{"formula": "La₃Au", "sg": "P4/mmm", "xc": "r2SCAN meta-GGA", "volume per atom [A^3/atom]": 32}
{"formula": "GaAs", "case": "+2.4% strain applied along the [111] axis", "xc": "Tersoff (force field)", "volume per atom [A^3/atom]": 23, "experiment": "unstrained GaAs (F-43m): volume = 22.59 Å³/atom (diffraction)"}
{"formula": "ordered Mg₀.₃₇₅Zn₀.₆₂₅S", "sg": "P3m1", "xc": "PET-OMat-S (machine-learned potential)", "volume per atom [A^3/atom]": 21}
{"formula": "Sc₃Sn", "sg": "P6₃/mmc", "xc": "DFT (PBEsol)", "volume per atom [A^3/atom]": 22}
{"formula": "Mg₂Al₂Te₄Se", "sg": "P-3m1", "xc": "r²SCAN+rVV10", "volume per atom [A^3/atom]": 28}
{"formula": "Hf₅CN₄", "sg": "I4/m", "case": "pressure: 6 GPa", "xc": "r2SCAN meta-GGA", "volume per atom [A^3/atom]": 12}
{"formula": "MnRh", "sg": "Pm-3m", "xc": "AM05", "volume per atom [A^3/atom]": 13, "experiment": "volume = 14.10 Å³/atom (diffraction)"}
{"formula": "Ba₆CoNi₂Ge₃", "sg": "Cm", "xc": "PET-OMat-S (machine-learned potential)", "volume per atom [A^3/atom]": 36}